First-principles data

MnNb2O6 (#60) by r²SCAN0 => computed band gap 4.97 eV
rock salt SnTe, on the r2SCAN structure by r²SCANh => computed band gap 0.40 eV; vs observed: band gap 0.18 eV (rock salt)
Ba2In2Se5 (#61) by LAK => computed band gap 2.13 eV
La4Cu6MnS10 (#2) by r²SCAN+D3 (remark: D3 may have made this false) => computed band gap 1.72 eV
K4Nb2S11 (#29) by DFT-LDA => computed band gap 1.27 eV
Pb3Bi(PO4)3 (#9), on the r2SCAN structure by CAM-B3LYP => computed band gap 8.08 eV
La2O2Te (#139), on the r2SCAN structure by LC-ωPBE => computed band gap 7.27 eV
CaZn2P2 (#164), on the r2SCAN structure by HSE => computed band gap 1.52 eV
LaRhO3 (#62), on the r2SCAN structure by QSGW => computed band gap 2.54 eV; vs observed: band gap 1.35 eV
KGaSnSe4 (#23), on the r2SCAN+rVV10 structure by CAM-B3LYP => computed band gap 5.24 eV; vs observed: KGaSnSe4 (γ, cubic, Pa-3): band gap 2.1 eV
CaZnOS (#186), on the r2SCAN structure by r²SCAN0 => computed band gap 5.09 eV; vs observed: band gap 3.7 eV (experimental value quoted from Sambrook et al. 2007)
ilmenite MgTiO3 by HSE06+D3 => computed band gap 5.43 eV; vs observed: band gap 3.7 eV (geikielite)